Crystal, Space group, Method, B0 [GPa], expt.
CaCuO2, Cmmm, r2SCAN+U, 127, CaCuO2 (P4/mmm): bulk modulus = 96 GPa
FeCrTeO6, P42nm, r2SCAN+U, 212, -